Simulation summary

With r²SCAN, we obtain for Pr10Si6O20(CN2)N4 (P-1) a crystallographic density D_x of 5.60 g cm⁻³ and a formation energy with respect to competing phases of 32 meV/atom. Calculations on CsMoO2F3 (Imma) with PBE yield a net magnetic moment μ of 0.00 Bohr magnetons per atom. With PBE, we obtain for sodium auride (Fm-3m) a calculated E_g (direct) of 1.64 eV. Calculations on BaZnOTe (P6_3mc) with r2SCAN with spin-orbit coupling yield a VB-edge spin splitting Δ_v from r2SCAN of 0.000 meV, a valence-band-edge Rashba constant calculated with r²SCAN of 0.00 eV Å, a r2SCAN spin splitting at the conduction band minimum of 6 meV, a Rashba coupling strength α_R at the bottom of the conduction band in r2SCAN of 0.36 eV Å and a proportion of conduction band edge spin polarization along one axis, r2SCAN meta-GGA of 50 %. With PBE, we obtain for LiMnTiO4 (C2/c) a V/N of 10.7 Å^3/atom. Calculations on ordered Ba0.5Ca0.5ZrO3 (Pmc2_1) with r²SCAN yield a net magnetic moment μ of 0.00 Bohr magnetons per atom. With HSE06, we obtain for Bi2SeS2 (R3m) a calculated VBM–CBM gap of 1.13 eV. With r2SCAN+U, we obtain for Li3FeNbO5 (P1) a smaller of the donor d-orbital contribution to the VBM and the acceptor d-orbital contribution to the CBM of 68 %. Calculations on Cs2AgCuF8 (Immm) with r2SCAN+rVV10 yield a V/N of 16.9 Å^3/atom. Calculations on Mg5O4F2 (P-3m1) with vdW-DF3-opt2 yield an E_f of -3.10 eV atom⁻¹. With r²SCAN, we obtain for Pt3Ge (I4/mcm) a K_0 of 222 GPa. Calculations on Cs2TlPb2 (C2/c) with PBE yield a V/N of 55.9 Å^3/atom. Calculations on RbFeF4 (I41/a) with r2SCAN+U yield a V/N of 17.7 Å^3/atom. Experiment gives RbFeF4 (Pbcm) a volume of 15.30 Å³/atom (diffraction). Calculations on Ta3N4 (I-43d) with r²SCAN yield a net magnetic moment μ of 0.00 Bohr magnetons per atom. Calculations on Mg4CrAsSe3 (P4/nmm) with r2SCAN+rVV10 yield a largest atomic magnetic moment of 3.31 μB, a μ_0M_s of 0.00 T and an energetic preference for ferromagnetism over the lowest-lying alternative ordering of -454 meV per magnetic atom. Calculations on Ca3Ru6Ga2Ge4 (I4/mmm) with r²SCAN yield a crystallographic density D_x of 7.06 g cm⁻³, an E_coh of 4.82 eV atom⁻¹ and a total DOS at the Fermi energy of 0.52 per eV per atom. Calculations on Au2NbSe2 (Imm2) with r²SCAN yield a crystallographic density D_x of 10.28 g cm⁻³, a formation energy with respect to competing phases of 181 meV/atom, an E_coh of 4.09 eV atom⁻¹ and a total DOS at the Fermi energy of 0.35 per eV per atom. Calculations on SrIrZn2 (R-3m) with r²SCAN yield a shear elastic modulus of 23 GPa and a Young's modulus E of 62 GPa. With PBE, we obtain for Sm3Bi2Te3 (P63/mcm) a crystallographic density D_x of 8.24 g cm⁻³, a formation energy with respect to competing phases of 136 meV/atom and a total DOS at the Fermi energy of 0.94 per eV per atom. Calculations on RbCr2F6 (C2/m) with r2SCAN+U (remark: the magnetic order is undecided) yield a largest atomic magnetic moment of 3.10 μB, a μ_0M_s of 0.33 T and an energetic preference for ferromagnetism over the lowest-lying alternative ordering of -4 meV per magnetic atom. With r2SCAN+U+rVV10, we obtain for dicalcium ferrite (C2) an E_f of -2.34 eV atom⁻¹. As measured, Ca2Fe2O5 (Pnma) has a formation enthalpy of -2140 kJ/mol (298 K, thermochemical tables). With r2SCAN0, we obtain for LiBF4 (I-4) a net magnetic moment μ of 0.00 Bohr magnetons per atom. Calculations on YbMnB4 (P6/mmm) with r²SCAN yield a crystallographic density D_x of 7.98 g cm⁻³, a formation energy with respect to competing phases of 165 meV/atom, an E_coh of 5.45 eV atom⁻¹ and a total DOS at the Fermi energy of 0.44 per eV per atom. Calculations on CaBe2B2O6 (Cm) with a learned potential, on a structure that the potential relaxed and DFT didn't yield a MLIP-relaxed volume (no DFT relaxation) of 8.24 Å^3/atom, a ΔE_f with both energy and relaxation from an ML potential instead of DFT of -2.947 eV atom⁻¹ and an energy relative to competing phases from a machine-learning potential, on a geometry optimized with the potential but not with DFT of 151 meV/atom.